Compound & Symmetry & System & Functional & Remark & Result & observed \\
\hline
YSeI & Pmmn, #59 & -3% biaxial strain parallel to (001) & rVV10 & - & frequency of the lowest Γ-point optical mode (negative values denote imaginary frequencies) 39.04 cm⁻¹ & - \\
ZrAuGa & P6_3mc, #186 & - & r2SCAN+SOC & - & atomic volume 18.5 Å3/atom & - \\
CaSnSe2 & P4/mmm, #123 & - & PET-MAD-S 1.6 (machine-learned potential) & - & modulus of rigidity (Hill average) 29.36 GPa; isotropic Young's modulus in the Voigt–Reuss–Hill (VRH) scheme 74.20 GPa; c11 90.16 GPa; c12 45.86 GPa; c13 20.62 GPa; c33 116.5 GPa & - \\
Ca3HfZr2N6 & C2/m & - & SOGGA & - & atomic volume 12.9 Å3/atom & - \\
RhAl3S6 & R-3, #148 & - & DD-RSH-CAM & - & theoretical minimum direct band gap 2.360 eV & - \\
Ba3Sr & Fm-3m, #225 & - & AM05 & - & density of states within about 0.2 eV of the Fermi energy 1.489 states/eV per atom; average electron speed at the Fermi level 2.531 10⁵ m/s & - \\
MgZnO2 & P-4m2 & -1% biaxial strain in the (001) plane & B3LYP & - & theoretical band gap Eg 3.86 eV & Mg0.5Zn0.5O (alloy): band gap = 4.5 eV (film, metastable solid solution) \\
InGa2Al3As4Sb2 & Cm, #8 & -3% [100] uniaxial strain & PET-OMAD-S (machine-learned potential) & - & atomic volume 25.3 Å3/atom & - \\
Pb3HgSe2Te2 & R3m, #160 & - & r²SCAN & - & harmonic average of the effective mass of holes over crystal directions 0.533 m_e & - \\
LuPO4 & P4/nbm, #125 & - & AM05 & - & atomic volume 10.4 Å3/atom & LuPO4 (I41/amd): volume = 11.44 Å³/atom (298 K, diffraction) \\
Sr3Ca3GeO8 & C2/m & - & HSE & - & theoretical minimum direct band gap 3.712 eV & - \\
BeZnCd4S6 & Cm & - & HSE12s+SOC & - & theoretical minimum direct band gap 2.822 eV & - \\
Cr2Se3 & R-3c, #167 & - & GGA-PBEsol & - & density of states within about 0.2 eV of the Fermi energy 0.107 states/eV per atom; largest on-site spin moment 2.904 μ_B & Cr2Se3 (R-3): ordered moment = 2.6 μB (for Cr, 6.5 K, quoted from the magnetic structure study of Adachi et al.) \\
Cd3ZnSe4 & R3m, #160 & - & PET-MAD-S 1.6+D3(BJ) (machine-learned potential) & - & mean phonon thermal conductivity κph at a temperature of 300 K 4.351 W m-1 K-1; 300 K lattice thermal conductivity (LTC) transverse to the c axis 4.625 W m-1 K-1; c-axis κ_lat at 300 K 3.802 W m-1 K-1; Tr(κL)/3 at 300 K with zero isotopic mass variance 4.444 W m-1 K-1 & - \\
Pb2GeSi & P3m1 & - & optB88-vdW & doubtful: it includes the strain energy of another functional's geometry & formation energy from the elements 0.36 eV per atom & - \\
LaNi3Si & P4mm, #99 & at the lattice parameters of LaPd3Si & revTPSS & - & theoretical band gap Eg 0.00 eV & - \\
VRuPtPd & Pmmm, #47 & - & GGA-PBEsol & - & incompressibility 275 GPa & - \\
La3As2Sb & P-3m1, #164 & - & HSE & - & theoretical band gap Eg 0.00 eV & - \\
ZrTiSe2Te2 & P2/m, #10 & - & PET-OMat-S (machine-learned potential) & doubtful: it includes the strain energy of another functional's geometry & formation energy from the elements -1.00 eV per atom & - \\
In3TeIS & P3m1, #156 & - & SevenNet-l3i5 (machine-learned potential) & - & incompressibility 23 GPa & - \\
Sn5GeSi4C2 & Cm, #8 & - & PET-OMAD-S (machine-learned potential) & - & formation energy from the elements 0.32 eV per atom & - \\
GeSi3 & Cmcm, #63 & - & GGA-PBEsol & - & modulus of rigidity (Hill average) 59.38 GPa; isotropic Young's modulus in the Voigt–Reuss–Hill (VRH) scheme 145.2 GPa; VRH Poisson's ratio 0.223; HV (empirical estimate) 8.966 GPa; polycrystalline longitudinal elastic wave velocity vl 7.267 km s⁻¹ & - \\
GaSb2O4Br & P4/mmm & on the lattice of InSb2O4Br & r²SCAN & - & 50th-percentile optical transition energy 5.846 eV & - \\
MoRu3Ge2 & P4/mmm & - & r²SCAN & - & formation energy from the elements -0.13 eV per atom & - \\
AlPSiS & P3m1, #156 & - & PET-MAD-S 1.6+D3(BJ) (machine-learned potential) & - & frequency of the lowest Γ-point optical mode (negative values denote imaginary frequencies) 102.8 cm⁻¹; mean phonon thermal conductivity κph at a temperature of 300 K 43.45 W m-1 K-1; 300 K lattice thermal conductivity (LTC) transverse to the c axis 62.98 W m-1 K-1; c-axis κ_lat at 300 K 4.410 W m-1 K-1; Tr(κL)/3 at 300 K with zero isotopic mass variance 44.34 W m-1 K-1 & - \\
Cr3Si & Pm-3n, #223 & -3.6% biaxial strain parallel to (110) & GGA-PBEsol & - & density of states within about 0.2 eV of the Fermi energy 0.626 states/eV per atom; strain-induced change in total energy 52.47 meV per atom; average in-plane stress (tensile positive) -22.06 GPa & - \\
LiInS2 & I4/mcm, #140 & - & PET-OMAD-S (machine-learned potential) & - & atomic volume 19.9 Å3/atom & LiInS2 (Pna21): volume = 22.43 Å³/atom (diffraction) \\
NbNiGe & F-43m & - & r²SCAN & doubtful: two programs disagree under PBEsol & room-temperature resistivity 102.0 uOhm cm & - \\
rhombohedral Al4C3 & R-3m, #166 & +1.2% [11-20] uniaxial strain & r²SCAN & - & cell length c 24.90 angstrom; D_calc 2.968 g/cc; avg. NN distance rNN 1.961 angstrom; minimum first-shell distance around Al 1.914 angstrom; maximum first-shell Al–neighbour separation r_max 2.184 angstrom; avg. transverse strain εT -0.252 % & unstrained Al4C3 (D71, R-3m): a = 3.33, c = 24.94 Å; unstrained Al4C3 (R-3m): density = 2.99 g/cm³ (theoretical density) \\
RbGeP & R3m, #160 & - & HSE & - & theoretical band gap Eg 1.26 eV & - \\
Cs2CuAuBr6 & I4/mmm, #139 & at the lattice parameters of Cs2CuAuI6 & GGA-PBEsol & - & theoretical minimum direct band gap 0.970 eV & - \\
MgV2I6 & C2/m, #12 & - & DFT-LDA & - & largest on-site spin moment 2.603 μ_B & - \\